Computed values

PoBiBr (space group #156), +3% uniaxial deformation along [112̄0] / r²SCAN+D3(BJ) / mean atomic volume 36 Å^3/atom
Au₂SrSe₂ (space group #15) / PET-OMat-S (machine-learned potential) (remark: doubtful) / mean atomic volume 27 Å^3/atom
TaZn₂N₃ (space group #12) / SevenNet-0 (machine-learned potential) / mean atomic volume 10 Å^3/atom
Cd₂Ge₃O₈ (space group #12) / DFT (LDA) / mean atomic volume 11 Å^3/atom
C18H12N2O2 (space group C2), at 6 GPa / PET-OMat-S+D3(BJ) (machine-learned potential) / mean atomic volume 8 Å^3/atom
CrCs₄S₄ (space group #121) / MACE-MPA-0+D3(BJ) (machine-learned potential) / mean atomic volume 36 Å^3/atom
CsCl-type RuV / DFT-PBEsol / mean atomic volume 13 Å^3/atom [measured: volume = 13.37 Å³/atom (diffraction)]
Cu3P2 (space group P42/nmc) / MACE-MPA-0 (machine-learned potential) / mean atomic volume 16 Å^3/atom
lead zinc tungstate (space group #225) / DFT-PBEsol / mean atomic volume 13 Å^3/atom
CoI3 (space group C2/m) / rev-vdW-DF2 / mean atomic volume 30 Å^3/atom
IrCa₂O₄ (space group #139) / DFT-HSE06 (remark: doubtful: the cell isn't fully relaxed) / mean atomic volume 13 Å^3/atom [measured: IrCa2O4 (P-62m): volume = 11.70 Å³/atom (diffraction)]
SbNO (space group #24) / DFT-HSE06 / mean atomic volume 21 Å^3/atom